Computed values

In the lab, Fe3N (P6322) shows a saturation moment per atom of 1.49 μB (ε, 298 K).
Task: estimate the PBEsol+SOC result for epsilon-Fe3N.
Answer: magnetic moment 1.4 μB/atom

Experiment gives Ga2Se3 (Cc) a volume of 24.56 Å³/atom (diffraction).
Task: estimate the r2SCAN+D4 result for Ga2Se3 [Cm, #8].
Answer: atomic volume 27 Å3/atom

Q: What does hybrid DFT (HSE06) give for Ag5Pt [Cmmm, #65] (lattice parameters set to Rh5Pt values)?
A: The theoretical VBM–CBM gap is 0.0 eV.

Q: What does DFT (PBEsol) give for Sr4PBiO [I4mm]?
A: The effective mass of electrons is 0.23 m_e.

Task: estimate the MACE-MPA-0 (machine-learned potential) result for Sr4Ga6O12Te [I-43m, #217].
Answer: Hill-averaged shear modulus G_H 19.15 GPa, Young's modulus (Voigt–Reuss–Hill average) 52.26 GPa, single-crystal elastic constant C11 83.33 GPa, single-crystal elastic constant C12 54.70 GPa, single-crystal elastic constant C44 23.27 GPa and Poisson's ratio (Voigt–Reuss–Hill average) 0.364

Task: estimate the DFT (PBEsol) result for Fr2AgSbBr2Cl4 [I4/mmm, #139].
Answer: bulk modulus B_0 29 GPa

Q: What does r2SCAN-L give for GeSnS2 [Amm2, #38]?
A: The hole eff. mass (directional harmonic avg.) is 0.183 m_e.

Q: What does rVV10 give for H3SBr [R3m, #160] (+3% axial strain in the [1-100] direction)?
A: The atomic volume is 15 Å3/atom.

Q: What does DFT-LDA give for Li2BaMg2Ga2 [R-3m, #166]?
A: The atomic volume is 23 Å3/atom.

Task: estimate the WC result for InBi [P4/nmm, #129] ((001) plane strained biaxially by +2.4%, remaining dimensions unchanged) (remark: doubtful).
Answer: DOS within ~0.2 eV of E_F 0.319 states/eV per atom

Q: What does DFT (r2SCAN) give for Ag4Au2TaNbS8 [P-4m2, #115]?
A: The lowest ω_opt(Γ) (< 0 if imaginary) is 18.01 cm-1.

Task: estimate the DFT (r2SCAN) result for BeCu2Cl4 [I-42m].
Answer: atomic volume 20 Å3/atom